Simulation summary

lithium gallium fluoride LiGaF₄ (P4̄3m, no. 215) by rSCAN → volume 12.2 Å³/atom
hafnium platinum sulfide HfPtS₄ (C2/m, no. 12) by PET-MAD-S 1.6+D3(BJ) (machine-learned potential) → volume 20.6 Å³/atom
cubic SRO, at 7.5 GPa by PET-OMat-S (machine-learned potential) → volume 12.0 Å³/atom [lab value: SrRuO3 (Pnma) at ambient pressure: volume = 12.08 Å³/atom (diffraction)]
ordered Ga₀.₅Al₀.₅Sb (P3m1, no. 156) by DFT (PBEsol) → volume 28.7 Å³/atom
ordered PbS₀.₅Se₀.₅ (Fd3̄m, no. 227) by DFT (PBEsol) → volume 27.0 Å³/atom
Sc₂GeSiO₇ (Cm, no. 8), -0.8% biaxial strain in the (001) plane by PET-OMat-S (machine-learned potential) → volume 12.2 Å³/atom
NbMo₃ intermetallic (Cmmm, no. 65), +1% uniaxial strain along [010] by DFT (PBEsol) → volume 15.8 Å³/atom
ordered Cd₀.₂₅Zn₀.₇₅Te (P4̄3m, no. 215) by PET-MAD-S 1.6 (machine-learned potential) → volume 30.1 Å³/atom